Crystal, Symmetry, System, Functional, Remark, Maximum zone-center phonon frequency (no LO-TO splitting) [cm⁻¹], experiment
Al3P2As, I-4m2, -, PBEsol, without LO-TO splitting, 437, -
In3AlN3As, Cm, on the lattice of In3AlN3P, PET-OMat-S (machine-learned potential), without LO-TO splitting, 634, -
NbCu2, I4/mmm, -, PBEsol, without LO-TO splitting, 229, -
Ba3TiSe5, I4/mcm, -, r2SCAN, without LO-TO splitting, 371, -
Sr2CuZn, R3m, "+3.6% uniaxial strain along [11-20], other dimensions held", r2SCAN, without LO-TO splitting, 156, -
MgLa2SiO6, I4/m, "+2.4% biaxial strain in the (001) plane, other dimensions held", r2SCAN, without LO-TO splitting, 733, -
CdSnAs2, P-4m2, +1.2% biaxial strain in the (001) plane, r2SCAN, without LO-TO splitting, 220, -
AgAlSSe, Pm, -, r2SCAN+D3(BJ), without LO-TO splitting, 481, -
InGaS2Se, Cmc2_1, -, SevenNet-0+D3(BJ) (machine-learned potential), without LO-TO splitting, 343, -
RhSn2, Fm-3m, -2% biaxial strain in the (001) plane, N12, without LO-TO splitting, 174, -
NiSi, Pmmn, +3.38% shear strain between [001] and [010], rev-vdW-DF2, without LO-TO splitting, 406, "NiSi (Pnma): highest zone-centre phonon = 398 cm⁻¹ (film, Raman scattering at room temperature)"
Zr5Ru3, P4/mmm, -, HSE06, without LO-TO splitting, 263, -
Ba2RhPd, R3m, "+2.25% uniaxial strain along [1-100], other dimensions held", PBEsol, without LO-TO splitting, 206, -
Co4CuAgAl2, Cmmm, +4.5% biaxial strain in the (001) plane, PBEsol, without LO-TO splitting, 362, -
BaCaAg2Te2F2, P4mm, at 3 GPa, r2SCAN, without LO-TO splitting, 276, -
AgCdAlTe3, Cm, -, HSE06, without LO-TO splitting, 332, -
Na2AlGaS4, I-4, -, r2SCAN, without LO-TO splitting, 451, -
Rb4KH5, R-3m, -3% biaxial strain in the (0001) plane, PBEsol, without LO-TO splitting, 776, -
MgBeZn2O4, I-42m, -, PBEsol, without LO-TO splitting, 655, -
CO2, R-3c, -, optPBE-vdW, without LO-TO splitting, 2349, "CO2 (alpha-CO2 (cubic), Pa-3): highest zone-centre phonon = 2344 cm⁻¹ (film, 65 K, infrared transmission spectroscopy)"
Sr4SSe3, Cmmm, on the lattice of Ba4SSe3, r2SCAN, without LO-TO splitting, 155, -
Cd3Sb2S4Te2, R-3m, -, r2SCAN+rVV10, without LO-TO splitting, 261, -
Hf2Ir2BiSb, P-4m2, -, r2SCAN, without LO-TO splitting, 191, -
AgAcPH, P4/nmm, +3.6% shear strain between [100] and [001], r2SCAN, without LO-TO splitting, 926, -